First-principles data

r2SCAN+D3(BJ) predicts that ZrCl4 (zirconium tetrachloride) (space group P2/c) has a cell volume per atom of 27 Å3/atom. Experiment gives ZrCl4 (P2/c) a volume of 27.82 Å³/atom (diffraction). PBEsol predicts that Cd2HfMg (space group P4/mmm) has a cell volume per atom of 20 Å3/atom. SevenNet-l3i5 (machine-learned potential) gives PdSc3O (space group I4/mcm) a cell volume per atom of 17 Å3/atom. PBEsol predicts that CaAu2GaAl (space group I-4m2) has a cell volume per atom of 20 Å3/atom. PET-OMat-S (machine-learned potential) gives Ba4CaZn (space group P4/mmm) a cell volume per atom of 50 Å3/atom. WC gives La2Ba2SbAs (space group Cmcm) a cell volume per atom of 35 Å3/atom. r2SCAN+D3(BJ) gives ordered Hf0.4Zr0.6Se2 (space group C2/m) a cell volume per atom of 25 Å3/atom. PET-MAD-S 1.6 (machine-learned potential) predicts that Lu2O2Se (space group P-3m1) has a cell volume per atom of 16 Å3/atom. MACE-MPA-0 (machine-learned potential) predicts that Sn4AgSe5 (space group I4/m) has a cell volume per atom of 26 Å3/atom. HISS gives Mg3RuPd2Ge3 (space group P-62m) a cell volume per atom of 16 Å3/atom. mBEEF predicts that NiRh3Al8 (space group Pm-3m) has a cell volume per atom of 16 Å3/atom. BEEF-vdW gives Ni3Sc2Ge2 (space group Cm) a cell volume per atom of 15 Å3/atom. MACE-MPA-0 (machine-learned potential) gives Ga2PSb (space group Pmc21) a cell volume per atom of 25 Å3/atom. MACE-MPA-0 (machine-learned potential) predicts that PdCo2Ti2 (space group P4/mbm) has a cell volume per atom of 13 Å3/atom. HSE06+D3(BJ) gives Al2S3 (space group Cmc21) a cell volume per atom of 19 Å3/atom. PBEsol predicts that Ta5Rh4Pt (space group P4/mmm) has a cell volume per atom of 15 Å3/atom. r2SCAN predicts that Ni3Co3Nb5Ti (space group Imm2) has a cell volume per atom of 14 Å3/atom. PET-OMat-S (machine-learned potential) predicts that Ni6PdMn (space group P-6m2) has a cell volume per atom of 12 Å3/atom. r2SCAN predicts that Ga5CuPd6 (space group P2/m) has a cell volume per atom of 14 Å3/atom. SevenNet-0 (machine-learned potential) predicts that SiC3O8 (space group C2) has a cell volume per atom of 10 Å3/atom. PET-MAD-S 1.6 (machine-learned potential) gives Ta4NbV3W4Mo4 (space group Amm2) a cell volume per atom of 16 Å3/atom. PBEsol predicts that La5P4Sb (space group C2/m) has a cell volume per atom of 28 Å3/atom. HSE06 predicts that CdPd3 (space group P63/mmc) has a cell volume per atom of 16 Å3/atom. rVV10 gives SnTi2NbS8 (space group C2) a cell volume per atom of 21 Å3/atom.